PBE0@PBE run on Sb2S3 (space group Pnma), sheet, 2 layers finished: ionization energy = 6.0 eV
vdW-DF run on InGa3Se2S2 (space group P3m1), P substituting for Se (site 1 of 2), 1 in 8 (remark: doubtful: the moment doesn't fit the electron count, so bands are partly filled on this k-mesh) finished: net spin moment of the cell = 0.554 μB, largest spin moment on one atom = 0.109 μB
r2SCAN run on AlB3N2AsP (space group Cm, no. 8) (remark: doubtful) finished: hole mass (harmonic mean over directions) = 0.386 m_e
HSE06@PBE run on PbBr2 (space group Cmce), sheet, 1 layer finished: electron affinity = 3.9 eV
PBE run on Mg2PBr (11-20) surface (space group R3m, no. 160), 4.2 Å thick finished: ionization energy = 5.3 eV
PBEsol run on Ga3AlAs2PSb (space group Pm, no. 6) (remark: doubtful) finished: mean electron effective mass = 0.15 m_e
PBEsol run on fcc Ag (111) surface, 4.7 Å thick finished: mean distance to the nearest neighbour = 2.864 Å, distance between the film's outermost nuclei = 2.368 Å, shortest distance between two atoms = 2.864 Å
optB88-vdW run on Hf3AsPS3 (space group P-6, no. 174) finished: formation energy = -1.3 eV/atom
r2SCAN run on W2NbCrN4 (space group P3m1, no. 156) finished: lattice constant a = 2.840 Å, lattice constant c = 22.45 Å
PBE+D3(BJ) run on TaSSe (space group P21/m) finished: volume = 20 Å³/atom
PBEsol run on GeSiO4 (001) surface (space group P2_1, no. 4), 7.0 Å thick finished: mean distance to the nearest neighbour = 1.627 Å, distance between the film's outermost nuclei = 6.564 Å, shortest distance between two atoms = 1.621 Å
PBE0 run on Mg2SSe (space group I-4m2) finished: calculated widest gap near the Fermi level = 4.384 eV, calculated gap between filled and empty levels = 4.384 eV
PBE+D3(BJ) run on Pt2SSe2Te (space group P3m1, no. 156), neutral S on the Se site (site 2 of 2), 24 atoms per supercell, pure elements as reference finished: formation energy = -0.1 eV
LDA run on IrCoCdSi (110) surface (space group P4mm, no. 99), 8.0 Å thick finished: density of states within about 0.2 eV of the Fermi level = 0.830 states/eV per atom, spin polarisation near the Fermi level = -27.28 %, largest spin moment on one atom = 0.550 μB
LDA run on ScGe (001) surface (space group Cmcm, no. 63), 5.6 Å thick finished: density of states within about 0.2 eV of the Fermi level = 1.075 states/eV per atom
PBEsol run on TaNbAsP (010) surface (space group Imm2, no. 44), 10.2 Å thick finished: surface energy = 2.8 J/m2
PBEsol run on Ti2MoSi6 (space group C222), (001) surface, 13.0 Å film finished: calculated band gap = 0.0 eV
HSE06@PBE run on CsCl-type KCl (110) surface, 8.1 Å thick finished: calculated smallest direct gap = 5.359 eV; vs experimental value: bulk KCl (Fm-3m): band gap = 8.4 eV (direct)
optB88-vdW run on WMoSi4 (110) surface (space group P4/mmm, no. 123), 4.5 Å thick finished: density of states within about 0.2 eV of the Fermi level = 0.692 states/eV per atom
SevenNet-0 (machine-learned potential) run on Co (space group I4/mmm, no. 139), neutral vacancy, (001) biaxial strain ε = +2.4%, 27-atom cell, relative to the pure elements finished: formation energy = 1.0 eV; vs experimental value: Co (P63/mmc): vacancy formation energy = 1.34 eV (positron angular correlation)
PBEsol run on Cs6OBr3Cl (space group R-3c, no. 167) finished: elastic Debye temperature = 126.9 K
PBE run on YAl3N4 (space group C2/m, no. 12) finished: calculated widest gap near the Fermi level = 1.824 eV, calculated gap between filled and empty levels = 1.824 eV
PBE run on 2H-AlN (11-20) surface, 6.3 Å thick finished: mean distance to the nearest neighbour = 1.835 Å, distance between the film's outermost nuclei = 4.695 Å, shortest distance between two atoms = 1.802 Å
revPBE run on InGaAl2O6 (space group R3, no. 146) finished: energy of mixing from InAlO3 and GaAlO3 in the R32 structure = 4.337 meV/atom
LDA run on TaNb3P4 (space group Cm, no. 8) (remark: doubtful: it includes the strain energy of another functional's geometry) finished: formation energy = -1.1 eV/atom
SCAN run on rock-salt PbSe (space group Fm-3m), (001) surface, 15.3 Å film finished: calculated band gap = 0.8 eV; vs experimental value: bulk PbSe (Fm-3m): band gap = 0.28 eV (300 K)
PBEsol run on InGaAl4N6 (space group Cm, no. 8), neutral Al monovacancy (site 4 of 4), 36 atoms per supercell, pure elements as reference finished: formation energy = 9.2 eV
LDA run on RbCl (space group Pm-3m, no. 221) finished: calculated band gap = 5.1 eV; vs experimental value: RbCl (rocksalt, Fm-3m): band gap = 8.2 eV (80 K, direct, Γ15(3/2)-Γ1 interband threshold, optical absorption)
PBEsol run on CoNi2Si6 (100) surface (space group Immm, no. 71), 5.7 Å thick finished: work function = 4.9 eV
PBE run on Y3C2I (space group P-3m1), neutral I vacancy, 24-atom cell, from the pure elements finished: formation energy = 2.7 eV
LDA run on TiCrC2 (11-20) surface (space group R-3m, no. 166), 8.8 Å thick (remark: doubtful: it includes the strain energy of another functional's geometry) finished: surface energy = 3.3 J/m2
HSE06@PBE run on Li3TaO4 (space group Pmn2_1, no. 31) finished: calculated widest gap near the Fermi level = 6.980 eV, calculated gap between filled and empty levels = 6.980 eV; vs experimental value: Li3TaO4 (alloy, Fm-3m): band gap = 4.65 eV